Compound & Space group & System & observed & Theory & Remark & Volume [Å³/atom] \\
\hline
BaAlGe & P-6m2, No. 187 & - & - & DFT-PBE & - & 28.7 \\
zinc-blende GaAs & F-43m & +1% uniaxial strain along [111] & unstrained GaAs (F-43m): volume 22.59 Å³/atom (diffraction) & DFT-PBE & - & 24.1 \\
CuGaSSe & P3m1, No. 156 & - & - & DFT-PBE & - & 21.5 \\
ZrSi2O6 & C222 & at 3 GPa & - & rigid-ion Morse (force field) & - & 17.2 \\
CoPd & P-6m2, No. 187 & - & - & DFT-PBEsol & - & 12.8 \\
cubic Sr$_2$NiMoO$_6$ & - & (001)-plane biaxial strain: +2% & unstrained Sr2NiMoO6 (I4/m): volume 12.16 Å³/atom (diffraction) & DFT-PBEsol & - & 12.2 \\
SnGeSi4 & Imm2 & - & - & DFT (LDA) & - & 22.2 \\
Li6CdZn & R-3m & -1.2% biaxial strain in the (0001) plane & - & TPSS & - & 17.0 \\
MnZnPd$_2$ & Pmmm, No. 47 & - & - & PET-OMat-S (machine-learned potential) & - & 14.8 \\
ordered Hf$_{0.75}$Zr$_{0.25}$O$_2$ & I-42m, No. 121 & - & - & DFT-PBEsol & - & 10.9 \\
ordered Ge$_{0.5}$Si$_{0.5}$C & P-6m2, No. 187 & (0001)-plane biaxial strain: +1.5% & - & PBE+D3(BJ) & - & 14.9 \\
Pb$_5$Ge$_2$Si$_5$ & P3m1, No. 156 & at 8 GPa & - & MACE-MPA-0 (machine-learned potential) & - & 24.4 \\
In$_3$SbP$_2$ & Cc, No. 9 & - & - & MACE-MPA-0+D3(BJ) (machine-learned potential) & - & 28.3 \\
BiAuNiSn & P3m1, No. 156 & - & - & DFT (LDA) & - & 20.0 \\
Hf$_3$C$_2$ & P6$_3$/mmc, No. 194 & - & - & DFT (r2SCAN) & doubtful & 15.1 \\
Mg2ZrO4 & Imma & - & - & PET-MAD-S 1.6 (machine-learned potential) & - & 11.8 \\
Ba$_2$BiTaO$_6$ & P4/mmm, No. 123 & - & - & DFT (r2SCAN) & - & 15.8 \\
Ru2P & Pnma & - & volume 13.09 Å³/atom (diffraction) & SevenNet-l3i5 (machine-learned potential) & - & 13.5 \\
K$_2$ZrWO$_6$ & P4/mmm, No. 123 & at 9 GPa & - & DFT (r2SCAN) & - & 12.7 \\
MgCdGa2Al2O8 & Imm2 & -1% uniaxial strain along [100] & - & DFT-PBEsol & - & 10.5 \\
Co$_3$Ni$_2$Si$_{10}$ & Immm, No. 71 & (100)-plane biaxial strain: -2% & - & GFN1-xTB (tight binding) & - & 13.8 \\
InOCl & Fddd, No. 70 & - & - & DFT-PBE & - & 16.8 \\
CsCl-type AgZn & - & - & volume 15.72 Å³/atom (diffraction) & SevenNet-0 (machine-learned potential) & - & 16.3 \\
PrMn$_4$In$_8$ & I4/mmm, No. 139 & - & - & DFT-PBE & - & 21.2 \\
AuYTe$_2$ & R3m, No. 160 & - & - & DFT-PBE & - & 37.2 \\
Li5ZrP3 & C2/c & - & - & DFT-PBE & - & 17.9 \\
β-quartz SiO$_2$ & - & (0001)-plane biaxial strain: +2.4% & unstrained SiO2 (P6222): volume 13.23 Å³/atom (diffraction) & DFT-PBEsol & - & 14.0 \\
Ba$_2$SrTi$_3$O$_9$ & Cmmm, No. 65 & (001)-plane biaxial strain: -2% & - & rigid-ion Morse (force field) & - & 12.4 \\
IrCo$_2$Ni & P3m1, No. 156 & - & - & DFT-PBE & - & 12.1 \\
paraelectric LiNbO3 & R-3c & - & volume 10.29 Å³/atom (diffraction) & WC & - & 10.7 \\
NaPdPSe4 & I4/mcm & -0.5% biaxial strain in the (100) plane & - & DFT-PBEsol & - & 25.7 \\
HfSnP2Br2 & Pm & - & - & PBE+D3(BJ) & - & 24.6 \\